Q: What does r²SCAN give for hexagonal zirconium carbide (space group No. 194) (at p = 5 GPa)?
A: The ΔV/V0 is -2.100 %.

Q: What does DFT-LDA give for trigonal VSnSe4 (space group No. 164) (ε_[11-20] = -0.75%, uniaxial)?
A: The density of states N(E) averaged over approximately EF ± 0.2 eV is 0.444 states/eV per atom, the spin polarisation near the Fermi level is 66.70 % and the maximum local spin moment is 1.532 Bohr magnetons.

Q: What does GGA-PBEsol give for Pb2SnMg2S5 (space group R3m)?
A: The mean atomic volume is 22.0 Å³ per atom.

Task: estimate the PBE+D3(BJ) result for trigonal ScB2As3 (space group No. 164).
Answer: mean atomic volume 15.7 Å³ per atom

Task: estimate the GGA-PBEsol result for rhombohedral Zn5SSe4 (space group No. 160) (+1% (0001) biaxial strain, out-of-plane dimension fixed).
Answer: mean nearest-neighbor separation 2.415 Å, minimum first-shell distance around S 2.329 Å and longest S bond length in the first coordination shell 2.396 Å

Q: What does GGA-PBEsol give for tetragonal CoPd3 (space group No. 123) (at p = 4 GPa)?
A: The ΔV/V0 is -1.945 %.

Measurements on La2O3 (C-form, Ia-3) find an optical gap of 5.6 eV (film, onset of strong absorption, UV absorption edge).
Q: What does GW (G0W0 from PBE) give for hexagonal lanthanum oxide (space group No. 164) (at p = 3 GPa)?
A: The calculated minimum vertical band gap is 5.305 eV.

Task: estimate the GGA-PBE result for tetragonal MgZnSe2 (space group No. 115).
Answer: mean atomic volume 25.3 Å³ per atom

Task: estimate the DFT-LDA result for CdMnSeTe (space group R3m) (+2% uniaxial strain along [0001]) (remark: not the ground state).
Answer: maximum local spin moment 4.724 Bohr magnetons, strain energy 1.880 meV atom⁻¹ and tension-positive uniaxial stress 1.080 GPa

Q: What does PBE+U give for pyrochlore gadolinium hafnate?
A: The mean atomic volume is 13.5 Å³ per atom.

Q: What does DFT-LDA give for trigonal Co5Pt2Cu (space group No. 156)?
A: The total magnetic moment per atom is 1.07 μB per atom.

Task: estimate the DFT-LDA result for monoclinic CrCoNi2B4 (space group No. 6) (biaxial ε∥ = -0.75%, (001) plane).
Answer: density of states N(E) averaged over approximately EF ± 0.2 eV 0.536 states/eV per atom

In the lab, HfO2 (phase not stated) shows a band gap of 6.0 eV (gate dielectric).
Q: What does GGA-PBEsol give for c-hafnium oxide (at p = 9 GPa)?
A: The calculated E_gap is 3.92 eV.

Task: estimate the r²SCAN result for Ta3AlC2 MAX phase (ε_[0001] = +1%, uniaxial).
Answer: calculated E_gap 0.00 eV

Task: estimate the GGA-PBE result for trigonal NbMoN2 (space group No. 164) (biaxial ε∥ = -1%, (10-10) plane).
Answer: calculated E_gap 0.00 eV

Q: What does PET-OMAD-S (machine-learned potential) give for orthorhombic MgW (space group No. 65) (biaxial ε∥ = -1.5%, (001) plane)?
A: The lowest zone-center optical phonon frequency (negative if imaginary) is 106.3 cm-1.

Q: What does Tersoff (force field) give for Ge3Si (space group P-6m2) (+2% uniaxial strain along [0001])?
A: The mean atomic volume is 22.2 Å³ per atom.

Q: What does HSE03 give for a freestanding sheet of ZrSnS2Se2 (uniaxial ε = -2% along the shortest lattice translation)?
A: The calculated minimum vertical band gap is 1.240 eV.

Task: estimate the GGA-PBEsol result for rhombohedral LaSbSc2O6 (space group No. 155).
Answer: directional harmonic mean hole mass ⟨1/mh*⟩⁻¹ 1.619 m_0

Experiment gives PtGe2 (Pnnm) a volume of 17.39 Å³/atom (diffraction).
Task: estimate the GGA-PBEsol result for orthorhombic platinum digermanide (space group No. 58).
Answer: mean atomic volume 17.4 Å³ per atom

Task: estimate the PW91 result for hexagonal LaZn2 (space group No. 191) (at p = 2 GPa).
Answer: density of states N(E) averaged over approximately EF ± 0.2 eV 0.757 states/eV per atom and average vF 4.329 10⁵ m/s

Q: What does GGA-PBEsol give for rhombohedral MnZrO3 (space group No. 148) (+1.6% strain along the [1-100] axis, no transverse cell relaxation)?
A: The calculated minimum vertical band gap is 2.028 eV.

Experimentally, Au5Zn8 (I-43m) has a = 9.268 Å (gamma-brass type).
Task: estimate the GGA-PBE result for γ-brass Au5Zn8.
Answer: theoretical density 11.96 g cm⁻³, mean nearest-neighbor separation 2.671 Å, length of lattice vector a 9.427 Å and average distance from the Au site to its first coordination shell 2.858 Å

Q: What does GGA-PBEsol give for rhombohedral Mo3Ru3Co (space group No. 160) (biaxial ε∥ = +3%, (0001) plane)?
A: The εzz (z normal to the (0001) plane) is -1.960 %.

Q: What does optB88-vdW give for rhombohedral ScInN2 (space group No. 166) (biaxial ε∥ = -3.6%, (0001) plane)?
A: The strain energy is 45.67 meV atom⁻¹ and the average in-plane normal stress (+ tensile, − compressive) is -17.41 GPa.

Task: estimate the r²SCAN result for orthorhombic ruthenium diarsenide (space group No. 58) (in the unit cell of RuP2).
Answer: lowest zone-center optical phonon frequency (negative if imaginary) 145.4 cm-1

Q: What does GGA-PBE give for tetragonal Ga8Te3Se2S3 (space group No. 99)?
A: The theoretical density is 5.084 g cm⁻³, the mean nearest-neighbor separation is 2.839 Å, the length of lattice vector a is 3.380 Å, the c-axis lattice parameter is 34.16 Å and the average distance from the Ga site to its first coordination shell is 3.241 Å.

Task: estimate the PBE+D3 result for orthorhombic Cd2ZnSTe2 (space group No. 44) (biaxial ε∥ = -1%, (001) plane).
Answer: strain energy 0.884 meV atom⁻¹ and average in-plane normal stress (+ tensile, − compressive) -0.487 GPa

Q: What does PBE+D3(BJ) give for monoclinic ZrSnSe4 (space group No. 10) (in the unit cell of ZrSnS4)?
A: The mean nearest-neighbor separation is 2.654 Å and the average Se-site bond length (3 nearest neighbors) is 2.673 Å.

Q: What does GGA-PBE give for ZrHfSe4 (space group Pmmn)?
A: The mean atomic volume is 24.4 Å³ per atom.

Task: estimate the vdW-DF-C09 result for LiLaCdAs2 (space group Pmmm) (at 5 GPa).
Answer: density of states N(E) averaged over approximately EF ± 0.2 eV 0.256 states/eV per atom

Task: estimate the r²SCAN+rVV10 result for α-germanium selenide (ε_[001] = +1.5%, uniaxial).
Answer: electron effective mass 0.25 m_0